Ti2N2ICl in Pmm2 by rev-vdW-DF2 -> magnetic moment 0.0 μB per atom
CuTaS3 in Pnma by HSE06 -> calculated lowest direct bandgap 1.30 eV, theoretical density 5.60 g/cm³, E_hull (compound itself excluded from the hull) -2 meV per atom [observed: optical gap 1.0 eV (roughly, at an unstated temperature, by diffuse reflectance, on a powder)]
MoSI in C2/m by HSE06 -> calculated energy gap 0.2 eV
Ca6CuPb2P in P21/c by PBE -> theoretical density 3.91 g/cm³, E_hull (compound itself excluded from the hull) 100 meV per atom, energy of cohesion 2.98 eV per atom, density of states at the Fermi level 0.03 per eV per atom
CsNaSe in P213 by PBE -> calculated energy gap 1.8 eV
copper(II) selenide (CuSe) in C2/c by HSE06 -> theoretical density 5.08 g/cm³ [observed: CuSe (klockmannite, P63/mmc): density 5.99 g/cm³ (natural mineral)]
Y2Au5In in P4/mmm by r2SCAN -> cell volume per atom 20 Å3/atom
Ba2CeWO6 in Fm-3m by r2SCAN -> largest local moment 0.79 μ_B, magnetic polarization J 0.15 T, FM stabilisation energy against the most favourable competing order 10 meV per magnetic atom
ThNiGe in P63mc by PBE -> heat of formation -0.8 eV per atom
LuTiSi in P4/nmm, ISPIN = 1 by r2SCAN -> calculated energy gap 0.0 eV
Rb3Lu(PO4)2 in P-3m1 by r2SCAN -> cell volume per atom 16 Å3/atom
RbAg2EuTe4 in P4mm by r²SCAN+rVV10 -> bulk modulus 35 GPa
Y2CF2 in P-3m1 by PBE -> heat of formation -2.4 eV per atom
BaMgHgAs2 in I-4m2 by r2SCAN -> calculated energy gap 0.3 eV
WFeB in P-62m by r2SCAN -> heat of formation -0.3 eV per atom
La2SbO3(BO3) in Pm by PBE -> magnetic moment 0.0 μB per atom